When In6PAs5 [P3m1, #156] is calculated with r2SCAN+D3(BJ)-ATM, the volume is 27.7 A^3/atom.

When SnCSi [P-3m1, #164] is calculated with MACE-MPA-0 (machine-learned potential), the volume is 17.5 A^3/atom.

We ran DFT-HSE06 on YRuIr intermetallic [Imma, #74] (under biaxial strain of +3% in the (001) plane) and found that its volume is 17.9 A^3/atom.

We ran DFT-r2SCAN on Al3GaSb2Bi2 [Fmm2, #42] and found that its volume is 30.7 A^3/atom.

When Al2Ga2Sb3P [Cmm2, #35] is calculated with optB88-vdW, the volume is 27.7 A^3/atom.

When Mg2AsP7 [P1, #1] is calculated with DFT-PBEsol, the volume is 19.8 A^3/atom.

When the calcium zinc aluminum silicide CaZn2AlSi [Imm2, #44] is calculated with DFT-PBEsol, the volume is 17.9 A^3/atom.

We ran r2SCAN+SOC on Ag3Al intermetallic [Cmmm, #65] and found that its volume is 16.7 A^3/atom.

When HfSeTe [P3m1, #156] (external pressure of 3 GPa) is calculated with sX-LDA, the volume is 24.1 A^3/atom.

When BaZn2AgSi [I4mm] is calculated with PET-OMAD-S (machine-learned potential), the volume is 21.0 A^3/atom.

When MgYCuZn intermetallic [F-43m, #216] is calculated with vdW-DF3-opt1, the volume is 18.2 A^3/atom.

When the scandium gallium aluminum nitride ScGaAl2N4 [Cmmm, #65] (external pressure of 4 GPa) is calculated with DFT-r2SCAN, the volume is 9.3 A^3/atom.

We ran DFT-r2SCAN on the niobium cobalt platinum silicide NbCoPtSi2 [I-4m2, #119] and found that its volume is 14.0 A^3/atom.

When the indium aluminum antimonide In4AlSb5 [I-4, #82] is calculated with PET-OMat-S (machine-learned potential), the volume is 35.2 A^3/atom.

When the strontium tantalum oxide Sr2Ta2O7 [Cmcm, #63] (external pressure of 10 GPa) is calculated with DFT-PBEsol, the volume is 12.9 A^3/atom. Experiment gives Sr2Ta2O7 (Cmc21) at ambient pressure a volume of 13.84 Å³/atom (diffraction).

We ran DFT-HSE06 on the iron oxide FeO [P42/mmc, #131] (remark: not the ground state; doubtful: it relaxed to a cell whose proportions differ from the given one's by over 8%) and found that its volume is 12.3 A^3/atom. Experiment gives FeO (R-3m) a volume of 10.05 Å³/atom (10 K, diffraction).

When Li4CuNBr2 [Immm, #71] is calculated with DFT-PBEsol, the volume is 16.9 A^3/atom.

We ran DFT-HSE06 on the silver scandium selenide AgScSe2 [R-3m, #166] and found that its volume is 22.1 A^3/atom.

We ran DFT-PBEsol on the potassium lithium phosphide KLi2P [Pmmn, #59] and found that its volume is 21.2 A^3/atom.

When the gallium aluminum phosphide GaAlP2 [P-4m2, #115] (under biaxial strain of -0.5% in the (001) plane) is calculated with TPSS, the volume is 20.5 A^3/atom.

We ran DFT-r2SCAN on BaSn2S3 [I4/mmm] and found that its volume is 27.9 A^3/atom. In the lab, BaSn2S3 (P21/m) shows a volume of 26.70 Å³/atom (diffraction).

When Cd2SeTe [I-42d, #122] (external pressure of 1 GPa) is calculated with WC, the volume is 30.2 A^3/atom.

When MgCdZn2Se4 [Pmm2] is calculated with PET-OMat-S (machine-learned potential), the volume is 25.9 A^3/atom.

When Pb6S2Te3Se [Amm2, #38] is calculated with DFT-r2SCAN, the volume is 31.6 A^3/atom.